First-principles data

DFT (PBEsol) run on Tl2Ga2SeTe3 in Fmm2, -1.5% uniaxial strain along [100] finished: longest distance from Tl to its first shell of neighbours = 3.509 Å, mean transverse strain = 0.436 %
SevenNet-l3i5 (machine-learned potential) run on orthorhombic MnCoPd₃Pt₃ in Pmm2, orthorhombic finished: formation energy = -0.17 eV/atom
DFT (r2SCAN) run on GaAlNAs in R3m, -0.75% biaxial strain in the (0001) plane finished: strain normal to the (0001) plane = 0.357 %
SCAN run on tetragonal TiWO₅ in I4mm, tetragonal finished: calculated smallest direct gap = 1.124 eV
PET-OMat-S (machine-learned potential) run on rhombohedral ordered Sc₀.₅In₀.₅N in R3̄m, rhombohedral (remark: without LO-TO splitting) finished: highest zone-center phonon frequency = 545 cm-1
PET-OMat-S (machine-learned potential) run on tetragonal La₂BiScO₆ in P4/mmm, tetragonal finished: lowest optical phonon at the zone centre (negative if imaginary) = -226.5 cm⁻¹
CHGNet 0.3.0 (machine-learned potential) run on AuSb2 in Fm-3m finished: volume = 26.4 Å³/atom; vs observed: volume = 24.57 Å³/atom (diffraction)
DFT (PBE) run on rock salt AgCl, ε_biax = -1% in the (001) plane finished: calculated band gap = 0.84 eV; vs observed: unstrained AgCl (Fm-3m): band gap = 3.25 eV (0 K, indirect)
r²SCAN+rVV10 run on tetragonal Pd₅B in I4/mmm, tetragonal, ε_[110] = +2.4%, uniaxial finished: volume = 14.0 Å³/atom
DFT (PBEsol) run on tetragonal CrMoO₆ in P4/mmm, tetragonal finished: lattice constant a = 3.708 Å, lattice constant c = 7.353 Å, density = 4.008 g/cm³, mean distance to the nearest neighbour = 1.827 Å
DFT (PBE) run on rhombohedral La₂FeAlO₆ in R3̄, rhombohedral, (0001)-plane biaxial strain: +1.6%, cell clamped out of plane finished: net magnetic moment = 0.50 μB/atom
GFN1-xTB (tight binding) run on chalcopyrite In₀.₅Ga₀.₅P in I4̄2d, tetragonal finished: volume = 24.1 Å³/atom